Simulation summary

crystal, symmetry, functional, average volume per atom [Å^3/atom], expt.
monoclinic CdZn₂P₂, "C2/m, #12", PET-OMat-S (machine-learned potential), 18.7, -
tetragonal Cr₃Mn₄, "I4/mmm, #139", SevenNet-l3i5 (machine-learned potential), 11.1, -
tetragonal Sr₂CdAl₇, "P4̄m2, #115", r²SCAN, 22.5, -
L21 Ni₂CuSn, -, PBEsol, 12.8, volume = 13.05 Å³/atom (diffraction)
monoclinic HfZrTiSe₆, "Cm, #8", rev-vdW-DF2, 23.9, -
cubic NiCuAl₂, "Fm3̄m, #225", PET-OMat-S (machine-learned potential), 12.5, -
AuCu4, I4/mmm, PBEsol, 12.6, -
tetragonal CaCuPtGe₂, "I4̄m2, #119", PBEsol, 17.8, -
orthorhombic Sc₈C₄S₂TeSe, "Imm2, #44", HSE06, 16.2, -
SrCaU2O8, P2/m, r²SCAN, 13.2, -
monoclinic ordered Si₀.₅Ge₂.₅C₂, "Cm, #8", r²SCAN, 13.3, -
tetragonal Fr₄HfTe₄, "I4̄2m, #121", PBEsol, 51.0, -
monoclinic Mg₂PdAu₈, "C2/m, #12", r²SCAN, 17.1, -
monoclinic La₅TlSe₃S, "Cm, #8", PET-MAD-S 1.6 (machine-learned potential), 28.9, -
cubic SnZn₃S₄, "P4̄3m, #215", r²SCAN, 22.7, -
monoclinic CdHgZnS₃, "C2, #5", PBEsol, 20.3, -
monoclinic RbGaP, "C2/m, #12", HSE06, 25.8, -
tetragonal Ir₂CuZn, "P4mm, #99", PET-OMAD-S (machine-learned potential), 13.3, -
ZrTa8Nb2, C2/m, PET-MAD-S 1.6 (machine-learned potential), 18.6, -
tetragonal TiRu₅Si₄, "P4/mmm, #123", PBEsol, 12.7, -
monoclinic Cd₃Al₂GaAs₃Se₃, "Cm, #8", r²SCAN, 25.4, -
tetragonal Ta₂Ir₃Al₃, "P4̄m2, #115", PBEsol, 15.0, -
orthorhombic SrPtGa₂Si, "Fmm2, #42", r²SCAN, 19.8, -
rhombohedral TaMoN, "R3m, #160", PBEsol, 12.5, TaMoN (P4/nmm): volume = 12.34 Å³/atom (diffraction)